At the HSE level, a neutral iron-on-rhodium antisite in PtRhFe4 (space group F-43m) (supercell size: 24 atoms, reference: pure elements) (remark: doubtful: it includes the strain energy of another functional's geometry) shows an energy of formation of 0.67 eV.
According to GGA-PBEsol, gallium on the germanium site in AlMo4GeC2 (space group P-6m2) (1 of 4 replaced) has a substitution energy E_sub of -0.18 eV.
At the AM05 level, Mn3TaTi2 (101) (space group P4/mmm) (11.3 Å thick film) (remark: doubtful) shows a D(E) averaged from about 0.2 eV below to about 0.2 eV above E_F of 1.107 states/eV per atom.
At the LDA level, In2PdZr (010) (space group Cmcm) (10.4 Å thick film) shows a D(E) averaged from about 0.2 eV below to about 0.2 eV above E_F of 0.605 states/eV per atom.
According to BEEF-vdW, germanium on the tin site in SnAlAu2Ba (space group Cmme) (1 of 6 replaced) (remark: doubtful: it includes the strain energy of another functional's geometry) has a substitution energy E_sub of 0.43 eV.
At the HSE06+D3(BJ) level, iodine on the selenium site (site 2 of 4) in Mo4TaS6Se4 (space group Cm) (1 of 8 replaced) shows a substitution energy E_sub of 0.39 eV.
At the GGA-PBEsol level, a neutral Cu interstitial in RbAuC2 (space group P4/mmm) (32-atom cell) (remark: doubtful) shows a total spin magnetic moment of the cell of 0.111 Bohr magnetons and a largest atomic spin magnetic moment of 0.002 Bohr magnetons.
According to LDA, Mo4WTa5 (space group P4/mmm) has a D(E) averaged from about 0.2 eV below to about 0.2 eV above E_F of 0.682 states/eV per atom.
At the r²SCAN level, In2Au4Ba3 (space group C2/m) shows a cell length a of 12.49 Å, a b of 4.812 Å, a lattice parameter c of 9.662 Å, a mass density of 8.931 g cm⁻³, an average nearest-neighbor distance of 3.005 Å and a ∠(a, c) of the conventional cell of 113.8 deg.
At the HISS level, a neutral vacancy on the vanadium sublattice (site 4 of 7) in Pd3V13 (space group Amm2) (periodic cell with 32 atoms) shows a D(E) averaged from about 0.4 eV below to about 0.4 eV above E_F of 0.710 states/eV per atom.
According to GGA-PBEsol, the (10-10) surface of ZrNiAuAl (space group P-3m1) (14.7 Å film) has a D(E) averaged from about 0.2 eV below to about 0.2 eV above E_F of 0.641 states/eV per atom.
According to r²SCAN, Bi2Hf4SbP (space group P-3m1) has a D(E) averaged from about 0.4 eV below to about 0.4 eV above E_F of 0.299 states/eV per atom.
According to rev-vdW-DF2, Na2K2SeTe (space group P4mm) has a theoretical energy gap of 1.89 eV.
At the optB88-vdW level, a neutral Lu vacancy (next to 2 S and 4 Se) in Lu4Se3S (space group Pm-3m) (32-atom cell, from the pure elements) (remark: doubtful: it includes the strain energy of another functional's geometry) shows an energy of formation of -0.43 eV.
At the LDA (VWN) level, the (001) surface of Cd2SiO4 (space group Fddd) (14.8 Å film) shows a theoretical energy gap of 1.30 eV.
At the GGA-PBEsol level, silver on the magnesium site in InZnScMg (space group F-43m) (1 of 8 replaced) shows a substitution energy E_sub of 0.04 eV.
According to r2SCAN+rVV10, rutile manganese(IV) oxide has a D(E) averaged from about 0.4 eV below to about 0.4 eV above E_F of 0.044 states/eV per atom and a largest atomic spin magnetic moment of 2.370 Bohr magnetons. In the lab, MnO2 (P42/mnm) shows an ordered moment of 2.34 μB (for Mn).
At the LDA level, Ag5Se2S (100) (space group Imm2) (6.6 Å thick film) (remark: doubtful: the cells may differ in a second way, such as a distortion that only some of them made, so their differences needn't come from the stated change) shows a work function Φ of 5.67 eV.
According to vdW-DF-cx, AlCuIrHf (110) (space group F-43m) (6.6 Å thick film) (remark: doubtful: it includes the strain energy of another functional's geometry) has a γ_surf of 2.13 J/m².
At the MS-PBEl level, the (010) surface of ScAgF4 (space group P21/c) (10.3 Å film) shows a theoretical energy gap of 2.65 eV.
At the r2SCAN+D3(BJ) level, antimony on the selenium site (next to 3 Zr) in ZrHf2Se2Te4 (space group P3m1) (1 of 8 replaced) shows a D(E) averaged from about 0.4 eV below to about 0.4 eV above E_F of 0.190 states/eV per atom.
At the SCAN+rVV10 level, the (10-10) surface of Ca3ZnAl3Sn2 (space group P-62m) (12.6 Å film) shows a D(E) averaged from about 0.2 eV below to about 0.2 eV above E_F of 0.375 states/eV per atom.
At the BEEF-vdW level, AgLaSrSTe2 (space group Cmcm) (remark: doubtful: it includes the strain energy of another functional's geometry) shows a ΔH_f of -1.43 eV atom⁻¹.
At the r2SCAN+rVV10 level, tin on the titanium site (site 3 of 3) in Ti3Cr2CN4 (space group R3m) (1 of 12 replaced) (remark: doubtful: it includes the strain energy of another functional's geometry) shows a substitution energy E_sub of 6.37 eV.
According to GGA-PBEsol, Nb2Cr3C2 (space group C2/m) has a bulk modulus B of 294 GPa.
At the HSE level, a neutral vacancy on the cobalt sublattice in Sn4CoFe (space group I422) (supercell size: 24 atoms, reference: pure elements) (remark: doubtful: it includes the strain energy of another functional's geometry) shows an energy of formation of 0.58 eV.
According to r²SCAN, Nb3TaS10 (space group P1) has an average distance from Nb to its 6 nearest neighbors of 2.520 Å.
According to HSE, the (0001) surface of Ni3Sn-type La3Al (space group P63/mmc) (8.1 Å film) has a theoretical energy gap of 0.00 eV. When bulk La3Al (P63/mmc) is measured, the band gap is 0 eV (a metal, no gap).
At the HSE level, the (010) surface of Hf2ZrTiN2 (space group Amm2) (3.7 Å film) (remark: doubtful: it includes the strain energy of another functional's geometry) shows a γ_surf of 2.43 J/m².
According to AM05, a neutral vacancy on the germanium sublattice (next to 4 Ni and 4 Pt) in Ni3Pt3Ge4 (space group Amm2) (supercell size: 30 atoms, reference: pure elements) (remark: doubtful: it includes the strain energy of another functional's geometry) has an energy of formation of 2.19 eV.
According to HSE, eta-Sn4Au (space group Ccce) has a D(E) averaged from about 0.2 eV below to about 0.2 eV above E_F of 0.377 states/eV per atom.
At the LDA level, a neutral Te vacancy (next to 3 Hf) in a sheet of Hf2NbTe6 (27-atom cell) shows a D(E) averaged from about 0.4 eV below to about 0.4 eV above E_F of 0.461 states/eV per atom.